Zn4Se3Te in Pmm2 was studied in r2SCAN+D3(BJ), where its atomic volume equals 23.7 A^3/atom.

Within r²SCAN, orthorhombic Y₂S₂Se in Immm is found to have an atomic volume of 27.6 A^3/atom.

Within optPBE-vdW, AuCuInGaTe2Se2 in P1 is found to have an atomic volume of 28.7 A^3/atom.

BaCuZnIn in R3m was studied in GGA-PBEsol, where its atomic volume equals 25.2 A^3/atom.

Within HSE, hexagonal CrP₂ (chromium diphosphide) in P6₃/mmc is found to have an atomic volume of 13.9 A^3/atom.

tetragonal Ba₃SrCu₂O₄Se₂ in I4mm was studied in HSE, where its atomic volume equals 19.5 A^3/atom.

Within GGA-PBEsol, cubic CsPN₂ in Fd3̄m is found to have an atomic volume of 13.7 A^3/atom.

Zn2HgSe3 in I212121 was studied in MACE-MPA-0 (machine-learned potential), where its atomic volume equals 23.3 A^3/atom.

tetragonal NaBSiS₄ in I4̄ was studied in GGA-PBEsol, where its atomic volume equals 19.9 A^3/atom.

tetragonal Ag₂CdSnSe₄ in I4̄2m (ε_biax = +3% in the (110) plane) was studied in HSE, where its atomic volume equals 29.2 A^3/atom.

Within r2SCAN+SOC, tetragonal SrPtGe₃ in I4mm (at 5 GPa) is found to have an atomic volume of 19.6 A^3/atom.

Within r²SCAN, B2PAs in P-4m2 (-1.5% biaxial strain in the (100) plane) is found to have an atomic volume of 12.3 A^3/atom.

Within mBEEF, orthorhombic TaIr₅ in Cmmm is found to have an atomic volume of 14.1 A^3/atom.

rhombohedral In₆GaP₂As₅ in R3m was studied in r²SCAN, where its atomic volume equals 26.9 A^3/atom.

Within BEEF-vdW, trigonal YScCSe in P3̄m1 is found to have an atomic volume of 18.5 A^3/atom.

Within r²SCAN, SrLaAuGa in F-43m is found to have an atomic volume of 27.5 A^3/atom.

Within PET-MAD-S 1.6 (machine-learned potential), tetragonal ZnHg₂Te₃ in I4̄m2 is found to have an atomic volume of 33.0 A^3/atom.

Within PET-MAD-S 1.6 (machine-learned potential), tetragonal MgZn₂O₃ in I4̄m2 (ε_biax = -2.25% in the (110) plane) is found to have an atomic volume of 11.6 A^3/atom.

Within r²SCAN, tetragonal Nb₃TiMo₄ in P4/mmm is found to have an atomic volume of 16.4 A^3/atom.

Within optB88-vdW, orthorhombic Y₂GaSi₂ in Immm is found to have an atomic volume of 20.6 A^3/atom.

Within HSE, monoclinic Ca₂Cu₃Ga in Cm is found to have an atomic volume of 19.8 A^3/atom.

orthorhombic CrB₄ (chromium tetraboride) in Immm (ε_biax = -0.8% in the (001) plane) was studied in r2SCAN+rVV10, where its atomic volume equals 7.2 A^3/atom. When unstrained CrB4 (Immm) is measured, the volume is 7.45 Å³/atom (diffraction).

Within PET-OMAD-S (machine-learned potential), orthorhombic BaMg₂As₂ in Fddd is found to have an atomic volume of 27.1 A^3/atom.

cubic CdY₃N in Pm3̄m was studied in HSE, where its atomic volume equals 22.5 A^3/atom.

Within HSE, orthorhombic GeS₂ (germanium disulphide) in Fdd2 (uniaxial [010] strain of -0.8%) is found to have an atomic volume of 28.6 A^3/atom. As measured, unstrained GeS2 (Fdd2) has a volume of 24.82 Å³/atom (diffraction).

lithium niobate-type zinc metagermanate (uniaxial [112̄0] strain of +1%) was studied in DFT-LDA, where its atomic volume equals 9.3 A^3/atom.

Within SCAN, TiN in R3m is found to have an atomic volume of 9.6 A^3/atom. Experimentally, TiN (Fm-3m) has a volume of 9.49 Å³/atom (diffraction).

Within HISS, BeZnGe2Bi4 in I-4 is found to have an atomic volume of 29.2 A^3/atom.

SnSi4Ge2C3 in Cm was studied in HISS, where its atomic volume equals 14.8 A^3/atom.

VAu in P4/nmm was studied in GGA-PBEsol, where its atomic volume equals 15.0 A^3/atom.

monoclinic CsInCl₂ in C2/c was studied in DFT-LDA, where its atomic volume equals 32.1 A^3/atom.

Within rVV10, monoclinic HgNO₂ (mercury(I) nitrite) in P2₁/c is found to have an atomic volume of 17.1 A^3/atom.